DFT results

| crystal | space group | system | functional | remark | highest Γ-point phonon frequency [cm-1] | experiment |
|---|---|---|---|---|---|---|
| monoclinic Ga<sub>4</sub>PSb<sub>3</sub> | Cm | under biaxial strain of -1.6% in the (001) plane | DFT (PBEsol) | without LO-TO splitting | 326 | - |
| rhombohedral Al<sub>5</sub>P<sub>2</sub>As<sub>2</sub>Sb | R3m | - | PET-OMat-S (machine-learned potential) | without LO-TO splitting | 431 | - |
| rhombohedral AlVO<sub>2</sub> | R-3m | - | HSE06 hybrid DFT | doubtful: the cells may be in different spin or electronic states, so their differences needn't come from the stated change; without LO-TO splitting | 656 | - |
| rhombohedral AlTiO3 | R-3 | +1% biaxial strain in the (0001) plane | r2SCAN meta-GGA | without LO-TO splitting | 722 | - |
| tetragonal CuLa<sub>2</sub> | I4/mcm | - | HSEsol | without LO-TO splitting | 127 | - |
| tetragonal SnZn<sub>3</sub>Se<sub>4</sub> | I-42m | - | r2SCAN meta-GGA | without LO-TO splitting | 212 | - |
| trigonal Al<sub>3</sub>N<sub>2</sub>As | P3m1 | - | PET-OMAD-S (machine-learned potential) | without LO-TO splitting | 684 | - |
| tetragonal Al<sub>4</sub>InN<sub>5</sub> | I-4 | - | DFT (PBEsol) | without LO-TO splitting | 700 | - |
| Ni2Al3 | I4/mmm | - | DFT (PBEsol) | without LO-TO splitting | 384 | - |
| tetragonal Sn<sub>2</sub>V<sub>2</sub>Y | I4/mmm | - | HSE06 hybrid DFT | without LO-TO splitting | 285 | - |
| Ru2Al2Ge | P-3m1 | on the lattice of Co2Al2Ge | MACE-MPA-0 (machine-learned potential) | without LO-TO splitting | 476 | - |
| cubic barium zinc tungstate | Fm-3m | under biaxial strain of +2.4% in the (110) plane | DFT (PBEsol) | without LO-TO splitting | 784 | unstrained Ba2ZnWO6 (Fm-3m): highest zone-centre phonon 822 cm⁻¹ (powder, Raman) |